{"formula": "CuNi₃Y₃", "sg": "Cmcm", "xc": "r2SCAN meta-GGA", "net moment [μB/atom]": 0.0}
{"formula": "LaVO₄ (lanthanum vanadate)", "sg": "I4₁/a", "case": "(118) surface", "xc": "r2SCAN meta-GGA", "remark": "perhaps lowered by a distortion", "surface energy [J/m2]": 0.8}
{"formula": "Sr₆P₃N(0001) slab", "sg": "R3̄", "xc": "r2SCAN meta-GGA", "remark": "may be polar", "surface energy [J/m2]": 0.7}
{"formula": "Rb2KGdI6", "sg": "C2", "case": "(20-1) surface", "xc": "r2SCAN+rVV10", "remark": "perhaps lowered by a distortion", "surface energy [J/m2]": 0.2}
{"formula": "Sr6Cd5", "sg": "I4/mmm", "xc": "r2SCAN meta-GGA", "density [g/cm³]": 4.69, "energy above competing phases [meV/atom]": 0, "cohesive energy [eV/atom]": 1.78, "states at Fermi level [per eV per atom]": 0.72}
{"formula": "filled β-Mn-type Ni₂Mo₃N(210) slab", "case": "non-spin-polarized", "xc": "r2SCAN meta-GGA", "surface energy [J/m2]": 3.0}
{"formula": "Ho₄Ba₃O₉", "sg": "R32", "xc": "r2SCAN+rVV10", "remark": "4f moments left out", "net moment [μB/atom]": 0.0}
{"formula": "Au₄Ta₃", "sg": "I4/mmm", "xc": "r2SCAN meta-GGA", "volume [Å³/atom]": 17}
{"formula": "TlCo₂Th₂(201) slab", "sg": "P4/mbm", "xc": "RPBE", "adsorption energy of N by RPBE [eV]": -1.10}
{"formula": "AlLaCaO₄", "sg": "I4mm", "xc": "the study of doping limits (r2SCAN, against HSE06's band edges)", "n-type doping limit below the conduction-band bottom [eV]": 0.05, "p-type doping limit above the valence-band top [eV]": 1.25}
{"formula": "InHf₃C", "sg": "Pm3̄m", "case": "non-spin-polarized", "xc": "r2SCAN meta-GGA", "shear modulus [GPa]": 83.1, "Young's modulus [GPa]": 211}
{"formula": "AlCa₃Sb₃", "sg": "Pnma", "xc": "r2SCAN meta-GGA", "shear modulus [GPa]": 27, "Young's modulus [GPa]": 65, "expt.": "shear modulus = 24.6 GPa (polycrystal, 300 K, ultrasonic sound velocities)"}
{"formula": "IrYbSb", "sg": "Pnma", "xc": "r2SCAN meta-GGA", "volume [Å³/atom]": 21}
{"formula": "Ti3NbC4", "sg": "R-3m", "case": "(01-18) surface", "xc": "r2SCAN meta-GGA", "work function [eV]": 4.1}
{"formula": "Sr₂Si₃", "sg": "Cmcm", "xc": "r2SCAN meta-GGA", "density [g/cm³]": 3.50, "energy above competing phases [meV/atom]": 22, "cohesive energy [eV/atom]": 3.97, "states at Fermi level [per eV per atom]": 0.42, "expt.": "Sr2Si3 (phase not stated): density = 3.197 g/cm³ (X-ray)"}
{"formula": "Au₃Cu₂(105) slab", "sg": "I4/mmm", "xc": "RPBE", "adsorption energy of CO by RPBE [eV]": -0.42}
{"formula": "InRh₂₄Co₂₃As₂₄", "sg": "Pm", "xc": "r2SCAN meta-GGA", "remark": "the magnetic order is undecided", "largest atomic moment [μB]": 1.29, "magnetisation [T]": 0.20, "size of the spin polarisation at Fermi level [%]": 42, "lead of parallel spins over the best other order [meV per magnetic atom]": 3}
{"formula": "NbHf₅N₆", "sg": "C2/m", "xc": "r2SCAN meta-GGA", "net moment [μB/atom]": 0.0}
{"formula": "GaZn₃Th", "sg": "I4mm", "xc": "r2SCAN meta-GGA", "density [g/cm³]": 8.91, "energy above competing phases [meV/atom]": -20, "cohesive energy [eV/atom]": 3.08, "states at Fermi level [per eV per atom]": 0.30}
{"formula": "Mo₃W", "sg": "Fm3̄m", "case": "nitrogen interstitial defect (Nᵢ)", "xc": "DFT-LDA", "binding energy of one added N atom [eV]": -0.06, "volume that one added N atom takes up [Å³]": 7.4, "change of the cell's net moment with one N atom added [μB]": 0.00}
{"formula": "baddeleyite-type tantalum oxynitride", "case": "gap: G0W0, wavelength: 589, thickness: 500", "xc": "r2SCAN with independent particles and G0W0's gap", "spread of the onset of absorption between polarisations [eV]": 0.21, "absorption coefficient at 589 nm [per μm]": 0.00, "limiting solar efficiency of a film 500 nm thick [%]": 2.0, "electronic permittivity by independent particles": 7.27, "Abbe number": 15.4}
{"formula": "Ag2HgSnSeS3", "sg": "Pc", "xc": "HSE06 hybrid DFT", "energy of formation [eV/atom]": -0.3}
{"formula": "PdNbTi₂", "sg": "Fm3̄m", "xc": "r2SCAN+rVV10", "energy of formation [eV/atom]": -0.3}
{"formula": "ferrielectric CIPS", "xc": "r2SCAN meta-GGA", "density [g/cm³]": 3.26, "energy above competing phases [meV/atom]": 0, "cohesive energy [eV/atom]": 3.53}
{"formula": "BeCu₂SiTe₄", "sg": "I4̄", "case": "neutral tellurium vacancy (V_Te)", "xc": "r2SCAN+rVV10", "change of the net moment by a vacancy [μB]": 0.00}
{"formula": "SnSr₂S₄", "sg": "Ama2", "xc": "r2SCAN meta-GGA", "electrons' distance to the next band at their edge [eV]": 0.46, "holes' least distance to the next band, among the states near their edge [eV]": 0.00, "hole mass in the lightest direction [mₑ]": 1.59, "hole mass in the heaviest direction [mₑ]": 2.96, "distance from the holes' edge to the other spin's [eV]": 0.00, "holes' distance to the next band at their edge [eV]": 0.13}
{"formula": "Ga₄Pd₆Sr", "sg": "P6̄m2", "xc": "r2SCAN+rVV10", "density [g/cm³]": 9.21, "energy above competing phases [meV/atom]": -4, "cohesive energy [eV/atom]": 4.45, "states at Fermi level [per eV per atom]": 0.37}
{"formula": "V₂Ti₂AlN₃", "sg": "P6₃/mmc", "xc": "r2SCAN+rVV10", "volume [Å³/atom]": 11}
{"formula": "oldhamite (calcium sulfide)", "xc": "r2SCAN+rVV10", "bulk modulus [GPa]": 63, "expt.": "bulk modulus = 64 GPa"}
{"formula": "OsW7S16", "sg": "Cm", "xc": "HSE06+D3", "energy of formation [eV/atom]": -0.8}
{"formula": "Hf₄CaSr₃O₁₂", "sg": "Pm", "xc": "HSE06 hybrid DFT", "calculated band gap [eV]": 5.9}
{"formula": "CaRh₆GeBi₃", "sg": "P6̄m2", "xc": "r2SCAN meta-GGA", "shear modulus [GPa]": 49, "Young's modulus [GPa]": 132}